Al$_2$In$_2$SeS$_3$ (C2/m, monoclinic), 40% unlike-species pairs, C2/m ordering by r²SCAN => cell volume per atom 26.6 A^3/atom
LiNi$_5$P (P4/mmm, tetragonal), uniaxial strain ε = +4.5% along [110] by HSE (remark: doubtful: the cells may be in different spin or electronic states, so their differences needn't come from the stated change) => cell volume per atom 11.5 A^3/atom
AlInO$_3$ (R3c, rhombohedral), -0.5% (0001) biaxial strain by GGA-PBEsol => cell volume per atom 10.1 A^3/atom
SrB$_2$PtO$_6$ (R$\bar{3}$, rhombohedral) by BEEF-vdW => cell volume per atom 12.0 A^3/atom
BaPdSiGe2 (I4mm), +2.25% biaxial strain in the (001) plane by PET-OMAD-S (machine-learned potential) => cell volume per atom 21.0 A^3/atom
MgPbSe$_2$ (P4/mmm, tetragonal), 67% unlike-species pairs, P$\bar{1}$ ordering by GGA-PBEsol => cell volume per atom 25.0 A^3/atom
BiF$_3$ (P6$_3$/mmc, hexagonal), P = 2.5 GPa by PBEsol+D3(BJ) => cell volume per atom 12.3 A^3/atom [experiment: BiF3 (Fm-3m) at ambient pressure: volume = 12.09 Å³/atom (295 K, diffraction)]
Al3B4N5As2 (Imm2) by PET-OMAD-S (machine-learned potential) => cell volume per atom 9.8 A^3/atom
Au12Zn3Cu (Im-3m), +1.2% biaxial strain in the (001) plane by r²SCAN => cell volume per atom 16.6 A^3/atom
Co$_6$Fe$_5$Mn (Cmmm, orthorhombic) by PET-OMat-S (machine-learned potential) => cell volume per atom 10.3 A^3/atom
Mo$_{12}$AlTi (P2/m, monoclinic), P = 6 GPa by GGA-PBEsol => cell volume per atom 14.9 A^3/atom
GaHfMg$_2$ (P4/mmm, tetragonal) by HSEsol => cell volume per atom 18.7 A^3/atom
Mg$_2$Cu$_4$SiGeS$_8$ (Amm2, orthorhombic) by GGA-PBEsol => cell volume per atom 18.7 A^3/atom
In$_2$AgMnTe$_4$ (I$\bar{4}$2m, tetragonal) by GGA-PBEsol => cell volume per atom 32.9 A^3/atom
MgCdHgS3 (C222) by rMS-RPBEl => cell volume per atom 25.4 A^3/atom
MgSnPbTe$_3$ (C2/c, monoclinic), 71% unlike-species pairs, C2 ordering by r²SCAN => cell volume per atom 31.3 A^3/atom
Rh$_3$V (Pm$\bar{3}$m, cubic), +0.8% (001) biaxial strain by PET-MAD-S 1.6 (machine-learned potential) => cell volume per atom 13.5 A^3/atom [experiment: unstrained Rh3V (Pm-3m): volume = 13.55 Å³/atom (diffraction)]
CaYCo (Cmcm), spins ferromagnetic by GGA-PBEsol => cell volume per atom 25.8 A^3/atom
AuI (Cmcm) by BEEF-vdW (remark: doubtful: it relaxed to a cell whose proportions differ from the given one's by over 8%) => cell volume per atom 44.5 A^3/atom [experiment: AuI (P42/ncm): volume = 32.48 Å³/atom (diffraction)]
SnLi$_2$F$_6$ (P321, trigonal), +1% (10$\bar{1}$0) biaxial strain by r²SCAN => cell volume per atom 11.4 A^3/atom
laitakarite (Bi$_4$Se$_3$), +1% (10$\bar{1}$0) biaxial strain by CHGNet 0.3.0+D3(BJ) (machine-learned potential) => cell volume per atom 29.9 A^3/atom [experiment: unstrained Bi4Se3 (R-3m): volume = 30.08 Å³/atom (diffraction)]
brannerite-type V$_2$ZnO$_6$, +3% (010) biaxial strain by PET-MAD-S 1.6 (machine-learned potential) => cell volume per atom 11.4 A^3/atom [experiment: unstrained V2ZnO6 (C2): volume = 11.07 Å³/atom (diffraction)]
Ni$_8$Pt$_2$Co (C2/m, monoclinic), +0.5% (010) biaxial strain by PET-OMat-S (machine-learned potential) => cell volume per atom 11.8 A^3/atom
In$_3$Ag$_2$Ni$_6$Pd (P3m1, trigonal) by PET-OMat-S (machine-learned potential) => cell volume per atom 14.8 A^3/atom